First-principles data

Calculations on orthorhombic InAu2Sb3 (Imm2, #44) with PET-MAD-S 1.6 (machine-learned potential) (remark: without LO-TO splitting) yield a top optical phonon of 172 cm-1.
With SevenNet-0 (machine-learned potential), we obtain for hexagonal Ta3V7Ge6 (P-62m, #189) a shear modulus (Hill average) of 55.27 GPa, a Young's modulus (Hill average) of 150.2 GPa, an elastic constant C11 of 277.4 GPa, an elastic constant C12 of 149.9 GPa, an elastic constant C13 of 126.4 GPa and an elastic constant C33 of 244.3 GPa.
With WC, we obtain for orthorhombic Ti3HfCN3 (Amm2, #38) (+1.5% (100) biaxial strain) a density of states within about 0.2 eV of the Fermi level of 0.377 states/eV per atom.
With HSE06+D3(BJ), we obtain for rhombohedral BAlAsSb (R3m, #160) a calculated band gap of 1.3 eV.
With PBE, we obtain for a two-dimensional (2D) nanosheet of ordered WS1.5Se0.5 (in-plane εxx = εyy = +0.75%) (remark: doubtful) an ionization energy of 5.4 eV.
With r²SCAN, we obtain for tetragonal NaInW2O8 (I-4, #82) a calculated smallest direct gap of 2.688 eV.
Calculations on Co2P (Fm-3m) (+1.5% biaxial strain in the (001) plane) with PBEsol yield a lowest optical phonon at the zone centre (negative if imaginary) of 288.1 cm⁻¹.
With PBE, we obtain for trigonal GaInAsSb (P3m1, #156) a volume of 30 Å³/atom.
With HSE06, we obtain for a two-dimensional (2D) nanosheet of ScSbSeTe2 (uniaxially strained by +0.5% along a shortest lattice vector) (remark: doubtful: the k-points may have missed a band edge, or a crossing of bands) a calculated band gap of 1.3 eV.
Calculations on trigonal Pb2Zn2SeSTe2 (P3m1, #156) with PBEsol yield a mean electron mass of 0.31 m_e.
Calculations on monoclinic Na2IrO3 (C2/m, #12) (under uniaxial strain of +2.4% in the [010] direction, other dimensions fixed) with PBEsol yield a net moment of 0.2 μB/atom.
With PBEsol, we obtain for trigonal Ru4Ir3 (P3m1, #156) a lattice constant a of 2.707 Å, a lattice constant c of 30.11 Å, a density of 17.04 g/cm³, a mean distance to the nearest neighbour of 2.636 Å, a shortest distance from Ru to its first shell of neighbours of 2.598 Å and a longest distance from Ru to its first shell of neighbours of 2.707 Å.
With MACE-MPA-0 (machine-learned potential), we obtain for HfZrGe2O8 (Pmmm) an energy of formation of -2.6 eV/atom.
With r²SCAN, we obtain for monoclinic ordered W0.5Mo1.5N (Cm, #8) (-3% (001) biaxial strain) a density of states within about 0.4 eV of the Fermi level of 0.521 states/eV per atom and a mean in-plane stress, positive in tension of -11.74 GPa.
With WC, we obtain for wurtzite CdO (P6_3mc, #186) (+2% (0001) biaxial strain) an energy relative to the unstrained cell of 2.376 meV/atom and a mean in-plane stress, positive in tension of 0.773 GPa.
With HSE06, we obtain for ScIn2GaN4 (Cm) a calculated band gap of 2.1 eV.
Calculations on orthorhombic Hf2SnSiO8 (Imm2, #44) with PBEsol yield a hole mass (harmonic mean over directions) of 1.688 m_e.
Calculations on rhombohedral TlAsS2 (R-3m, #166) with PBEsol (remark: doubtful: the gap is so narrow that the bands may be crossed or inverted) yield a calculated smallest direct gap of 0.297 eV. When TlAsS2 (lorandite, P21/c) is measured, the band gap is 2.25 eV (single crystal, polarized optical spectroscopy).
With SevenNet-0 (machine-learned potential), we obtain for rhombohedral La2AlRuO6 (R-3, #148) an energy of formation of -2.7 eV/atom.
With LAK, we obtain for cubic ordered Sn0.625Ge0.375 (P-43m, #215) (+2.4% biaxial strain parallel to (001), zero out-of-plane strain) a density of states within about 0.2 eV of the Fermi level of 0.018 states/eV per atom.
With PBE, we obtain for trigonal In5AlN2Sb4 (P3m1, #156) a density of 5.511 g/cm³, a mean distance to the nearest neighbour of 2.488 Å, a lattice constant a of 4.268 Å, a lattice constant c of 21.32 Å and a mean distance from the N site to its 4 nearest neighbours of 2.374 Å.
With PBE, we obtain for elpasolite Cs2LiLaCl6 (Fm-3m) a density of 3.255 g/cm³, a mean distance to the nearest neighbour of 2.893 Å, a lattice constant a of 10.84 Å and a mean distance from the Li site to its 6 nearest neighbours of 2.641 Å. In experiments on Cs2LiLaCl6 (Fm-3m), a = 10.724 Å (elpasolite (cubic K2NaAlF6 type), powder X-ray diffraction). In experiments on Cs2LiLaCl6 (elpasolite, Fm-3m), the density is 3.3 g/cm³ (single crystal, Ce-doped).
With PBE, we obtain for orthorhombic ZnSiN2 (Pna21) (+1.5% uniaxial strain along [100]) a volume of 11 Å³/atom.
With r²SCAN, we obtain for orthorhombic SnGe2SiO8 (Imm2, #44) an energy of formation of -2.1 eV/atom.
Calculations on LaFeO3 (P3m1) (on the lattice of LaScO3) with PBE yield a largest spin moment on one atom of 4.097 μB. Experimentally, unstrained LaFeO3 (Pnma) has an ordered moment of 4.6 μB (for Fe).
With LDA, we obtain for YAgTi2O6 (I-42m) (remark: doubtful) a mean electron mass of 0.96 m_e.
Calculations on tetragonal Ag2TaNbO6 (P4/m, #83) with PBEsol yield a hole mass (harmonic mean over directions) of 0.693 m_e.
With LDA, we obtain for TiRu (Pm-3m) (on the lattice of ZrRu) a density of states within about 0.2 eV of the Fermi level of 0.298 states/eV per atom.
Calculations on α-GeTe (R3m, #160) with PET-OMAD-S (machine-learned potential) yield an elastic constant C44 of 41.28 GPa, a Poisson's ratio (Hill average) of 0.221, a longitudinal speed of sound in a polycrystal of 3.471 km/s, a transverse speed of sound in a polycrystal of 2.079 km/s and an elastic Debye temperature of 230.8 K. Measurements on it find a Poisson's ratio of 0.27 (resonant ultrasound spectroscopy at room temperature), a longitudinal speed of sound of 3.3 km/s (polycrystal, resonant ultrasound spectroscopy), a transverse speed of sound of 1.959 km/s (rhombohedral, ceramic, 300 K, ultrasonic flaw detector) and a Debye temperature of 215.3 K (rhombohedral, ceramic, 300 K, from elastic constants, derived from ultrasonic sound velocities).
Calculations on InSbNP (P3m1) (-1% biaxial strain in the (0001) plane) with PBE+D3(BJ) yield a calculated smallest direct gap of 0.441 eV.
With LDA, we obtain for tetragonal RbCdSb (P4/nmm, #129) (-1.2% (001) biaxial strain) a volume of 31 Å³/atom.
With LDA, we obtain for rhombohedral AlBNAs (R3m, #160) a calculated band gap of 0.2 eV.